DFT-PBEsol predicts that the Ba1 Li2 Sb2 Sr1 (112̄0) surface [No. 164] (thickness t = 7.2 Å) has a VBM depth below vacuum of 3.54 eV.
DFT (r2SCAN) predicts that As1 N1 Sr2 Zn1 [No. 11] has a volume of 22.7 Å3/atom.
DFT (LDA) gives the Al1 In1 Se2 (001) surface [No. 15] (thickness t = 7.4 Å) (remark: doubtful: it includes the strain energy of another functional's geometry) a specific surface energy of 0.57 J m⁻².
optB88-vdW gives LaNiGeN [P4/nmm] a density of states N(E) averaged over approximately EF ± 0.2 eV of 0.504 states/eV per atom.
DFT-PBEsol predicts that Al2 N1 P1 [No. 31] has a volume of 14.6 Å3/atom.
r²SCAN+D3(BJ)-ATM gives oxygen-site sulfur (2-fold site) in In1 O4 W1 [No. 14] (1 out of 16) (remark: doubtful: it includes the strain energy of another functional's geometry) a ΔE_sub of 3.72 eV.
DFT (r2SCAN) gives the P1 Pd2 Sn1 (100) surface [No. 62] (thickness t = 13.8 Å) a specific surface energy of 0.96 J m⁻².
hybrid DFT (HSE06) gives the Al3 Pt2 Ru2 Ti1 (110) surface [No. 99] (thickness t = 4.4 Å) a computed band gap of 0.00 eV.
As measured, Cu1 In5 S4 Se4 (phase not stated) has a band gap of 1.3 eV (film, spray pyrolysis). hybrid DFT (HSE06) predicts that a neutral indium vacancy (next to 2 S and 2 Se) in Cu1 In5 S4 Se4 [No. 111] (periodic cell with 28 atoms) (remark: doubtful) has a computed widest band gap in the vicinity of the Fermi level of 0.559 eV.
Measurements on Hf1 S2 (P-3m1) find a band gap of 1.96 eV (n-type). GW (G₀W₀@HSE06) gives Hf1 S2 [No. 166] a computed band gap of 2.17 eV.
DFT-PBEsol predicts that a neutral N interstitial in PdIn2 [I4/mcm] (24-atom cell, In-rich) has a formation energy of 1.36 eV.
HSE12 gives B1 C7 K8 [No. 1] (middle dopant pair) (remark: doubtful: it includes the strain energy of another functional's geometry) an energy of the pair relative to the two isolated defects of -0.003 eV.
hybrid DFT (HSE06) gives the As2 Hf1 Mg1 (112̄0) surface [No. 166] (thickness t = 11.4 Å) a computed band gap of 0.31 eV.
DFT (r2SCAN) gives Cl substituting for Se (site 4 of 4) in Pt3TeSSe4 [P3m1] (1 in 16) (remark: doubtful: it includes the strain energy of another functional's geometry) a ΔE_sub of 0.41 eV.
r²SCAN+D3(BJ) predicts that a sheet of InGaSTe [P-3m1] (3 layers) (remark: doubtful) has a CBM depth below vacuum of 4.94 eV.
r²SCAN+SOC predicts that the (100) surface of SrAg2SbAs [P4/nmm] (9.2 Å film) (remark: doubtful: it includes the strain energy of another functional's geometry) has a specific surface energy of 0.62 J m⁻².
AM05 gives the Ni2 Pd1 Ti2 (100) surface [No. 127] (thickness t = 13.5 Å) a density of states N(E) averaged over approximately EF ± 0.2 eV of 0.769 states/eV per atom.
DFT (r2SCAN) predicts that a neutral aluminum vacancy in Al2 Ca1 Pt1 Zn1 [No. 107] (periodic cell with 25 atoms) has a density of states N(E) averaged over approximately EF ± 0.4 eV of 0.458 states/eV per atom.
OFR2 predicts that a neutral ytterbium vacancy in Ge2 Ru2 Yb1 [No. 139] (vs. pure elements, 25 atoms/cell) (remark: doubtful: it includes the strain energy of another functional's geometry) has a formation energy of 4.35 eV.
Measurements on TiO2 (Pbcn) find a band gap of 3.18 eV (powder, nanostructure, valence-loss EELS and UV-VIS diffuse reflectance). DSH predicts that titanium-site manganese in TiO₂-II (1 out of 8) has a computed widest band gap in the vicinity of the Fermi level of 3.512 eV, a computed highest occupied to lowest unoccupied eigenvalue gap of 3.512 eV, a net spin magnetisation per cell of 3 μB and a maximum local spin moment of 2.967 μB.
r²SCAN+D3(BJ)-ATM gives Nb4Ru5Zn [P4/mmm] a volume of 15.2 Å3/atom.
DFT-PBEsol predicts that the Ge1 Si2 Sn3 (010) surface [No. 8] (4.2-Å-thick slab passivated with hydrogen) has a γ (relative to bulk and molecular H₂) of 0.298 J m⁻².
r²SCAN+SOC predicts that Lu substituting for Y in YCu4 [I4/mmm] (16.7% Lu) has a density of states N(E) averaged over approximately EF ± 0.4 eV of 0.433 states/eV per atom.
hybrid DFT (HSE06) gives Ba1 H1 Te2 Y1 [No. 123] a volume of 31.1 Å3/atom.